MgZn7S8 (space group P3m1) (biaxial ε∥ = +1%, (0001) plane) was studied in MACE-MPA-0 (machine-learned potential), where its total energy per atom referenced to zero strain equals 1.718 meV/atom and its direction-averaged in-plane stress σip (positive for tension) equals 1.316 GPa. Within GGA-PBEsol, In6AlAs5Sb2 (space group Cm) is found to have a lattice parameter a of 14.46 angstrom, a cell parameter along the b axis of 4.350 angstrom, a length of lattice vector c of 13.03 angstrom, a theoretical density of 5.436 g/cm3, an average distance from each atom to its closest neighbor of 2.616 angstrom and an angle between the a and c axes of the conventional cell of 95.71 deg. Within GW (G0W0@LDA), rhombohedral barium metatitanate (space group R3m) is found to have a theoretical band gap of 4.34 eV. Measurements on BaTiO3 (P4mm) find a band gap of 3.2 eV. Ga6Te2Se3S (space group Cm) was studied in r²SCAN+D3(BJ), where its E_f equals -0.59 eV atom⁻¹. Within GGA-PBEsol, trigermanium tetranitride (space group I-43d) (ε_[110] = +1.2%, uniaxial) is found to have a total energy per atom referenced to zero strain of 1.338 meV/atom and an axial stress under uniaxial loading (tensile positive) of 3.247 GPa. HfTiNb2N4 (space group Pmm2) was studied in MACE-MPA-0 (machine-learned potential), where its G_Hill equals 166.2 GPa, its Hill Young's modulus EH equals 421.0 GPa, its Poisson's ratio νH in the Hill approximation equals 0.266, its speed of sound (longitudinal, polycrystalline) equals 7.572 km/s, its polycrystalline transverse sound velocity equals 4.274 km/s and its ΘD (elastic) equals 642.7 K. GeSi7C8 (space group R3m) was studied in GGA-PBE, where its E_f equals -0.18 eV atom⁻¹. Within GGA-PBEsol, CuPt-ordered GaAlAs2 (at p = 1 GPa) is found to have a theoretical direct band gap of 0.891 eV. SnCdO2 (space group Cm) was studied in rVV10, where its theoretical density equals 6.573 g/cm3, its average distance from each atom to its closest neighbor equals 2.203 angstrom, its lattice parameter a equals 5.340 angstrom, its cell parameter along the b axis equals 4.800 angstrom, its length of lattice vector c equals 10.40 angstrom and its angle between the a and c axes of the conventional cell equals 94.44 deg. SnSi5C4Ge2 (space group P3m1) was studied in rev-vdW-DF2, where its density of electronic states g(E) within roughly 0.4 eV on either side of the Fermi level equals 0.159 states/eV per atom. MgCdTe2 (space group R3m) was studied in GGA-PBEsol, where its V/N equals 33.8 Å^3/atom. Within HSE06@PBE, AlSiGeTaO8 (space group I-4m2) (biaxial ε∥ = +1%, (001) plane) is found to have a theoretical band gap of 5.71 eV. WSiC2 (space group P3m1) was studied in PBEsol+SOC, where its density of states at the Fermi energy equals 0.240 states/eV per atom and its average Fermi velocity equals 4.822 10⁵ m/s. Within r²SCAN, InAl3N4 (space group Cm) (ε_[010] = -1.5%, uniaxial) is found to have an electron effective mass m* of 0.26 m0. Th2N2Se (space group I4/mmm) was studied in r²SCAN, where its static k value equals 47.8. rock salt lead monoselenide (space group Fm-3m) was studied in GGA-PBEsol, where its G_Hill equals 30.44 GPa, its Hill Young's modulus EH equals 76.87 GPa, its elastic stiffness constant C11 equals 139.0 GPa, its elastic stiffness constant C12 equals 11.41 GPa and its elastic stiffness constant C44 equals 17.61 GPa. As measured, it has a shear modulus of 26.2 GPa (isotropic average of measured elastic constants), a Young's modulus of 65.2 GPa (300 K, ultrasonic pulse-echo), a C11 of 117.8 GPa (cubic, single crystal, 298 K), a C12 of 19 GPa (cubic) and a C44 of 16 GPa (cubic). Within GGA-PBE, Hf2Zr2C3N (space group R-3m) (biaxial ε∥ = +1.6%, (10-10) plane) is found to have a density of electronic states g(E) within roughly 0.2 eV on either side of the Fermi level of 0.176 states/eV per atom, a total energy per atom referenced to zero strain of 10.21 meV/atom and a direction-averaged in-plane stress σip (positive for tension) of 7.986 GPa. Within PBE+U, KCr11O17 (space group R3m) is found to have a lattice parameter a of 5.960 angstrom and a length of lattice vector c of 36.53 angstrom. Cs2LiAsBr6 (space group P4/mmm) was studied in WC (remark: doubtful), where its density of electronic states g(E) within roughly 0.2 eV on either side of the Fermi level equals 0.137 states/eV per atom. Within SevenNet-0 (machine-learned potential), SnAl5 (space group C2/m) (remark: doubtful: it relaxed to a cell whose proportions differ from the given one's by over 8%) is found to have a G_Hill of 11.22 GPa and a Hill Young's modulus EH of 31.38 GPa. A 2D sheet of W2Se3Te (both in-plane lattice constants changed by +1%) was studied in GGA-PBE (remark: doubtful), where its electron affinity equals 3.90 eV. Ga6P5As (space group P-4m2) (ε_[100] = +1%, uniaxial) was studied in revPBE, where its theoretical direct band gap equals 1.546 eV. Within GGA-PBE, GaBNSb (space group P3m1) ([11-20]–[1-100] shear strain: +3.6%) is found to have a density of electronic states g(E) within roughly 0.2 eV on either side of the Fermi level of 0.135 states/eV per atom. CuMnF5 (space group P21/c) was studied in PBE+U, where its magnetic moment equals 0.00 Bohr magnetons per atom.